CeRhSb (Pnma): calculated and measured properties

Volume. Experiment gives 22.42 Å³/atom (293 K, diffraction) and 22.53 Å³/atom (293 K, diffraction). Calculations give 22.56 Å³/atom with r2SCAN meta-GGA, 22.33 Å³/atom with DFT (PBE) and 22.22 Å³/atom with r²SCAN+rVV10.